Simulation summary

crystal  space group  case  theory  remark  volume per atom [Å^3/atom]  measured
Ru2AgCu5  P3m1  uniaxially strained by -1.5% along [0001]  MS-B86bl  -  12.8  -
Ti2PdNiSi4  Pm  -  HSE06 hybrid DFT  -  13.5  -
ScO3  Cmcm  -  SG4  -  9.7  -
orthorhombic dinickel silicide  -  -  PET-OMat-S (machine-learned potential)  -  11.0  volume = 10.92 Å³/atom (diffraction)
Au2TeS  Cmc21  -  optPBE-vdW  doubtful: it relaxed to a cell whose proportions differ from the given one's by over 8%  26.0  -
Cu3FeSe2S2  Cmm2  -  r2SCAN meta-GGA  -  20.0  -
ZrTa2Se4Te2  P3m1  -  r2SCAN+rVV10  -  24.9  -
C3H7NO2  P-1  P = 1 GPa  rVV10  doubtful: it relaxed to a cell whose proportions differ from the given one's by over 8%  8.3  C3H7NO2 (P-1) at ambient pressure: volume = 9.91 Å³/atom (diffraction)
GeH2I2  C2/m  -  rVV10  doubtful: it relaxed to a cell whose proportions differ from the given one's by over 8%  27.1  -
Ba3NbO5  Immm  -  MACE-MPA-0 (machine-learned potential)  -  18.5  -
Pb6CdS7  I4/mmm  under biaxial strain of +0.5% in the (001) plane  DFT (PBEsol)  -  25.1  -
NbRuIrCu  Pmmm  under biaxial strain of -1.2% in the (001) plane  revTPSS  -  14.0  -
NiGeO3  R-3  R-3-type order, 62% pairs of dissimilar atoms  r2SCAN meta-GGA  not the ground state  9.8  -
antiperovskite Ba3SnO  Pm-3m  -  SCAN+rVV10  -  32.1  volume = 32.34 Å³/atom (diffraction)
K2LiSb  Cmcm  -  optB86b-vdW  -  34.9  -
Pt2NiCu5  C2/m  -  EAM (force field)  -  12.0  -
MoCo  Pmma  -  DFT (PBEsol)  -  12.5  -
YNi4SnAl2  R-3m  -  HSE06 hybrid DFT  -  15.4  -
Fe2Co3  R-3m  -  DFT (PBEsol)  -  11.0  -
BaRh3Sn2  P6/mmm  -  AM05  -  20.5  -
ordered Sr0.5Ca0.5PtO3  C2/m  -  DFT (PBEsol)  -  11.8  -
Zr2Ti2Ru3N7  R3m  under biaxial strain of -1.5% in the (0001) plane  PET-MAD-S 1.6 (machine-learned potential)  -  10.1  -
Mg4Pd3Au  R-3m  -  r2SCAN meta-GGA  -  16.1  -
VSnS3Se  P3m1  -  r2SCAN+D3(BJ)  -  20.6  -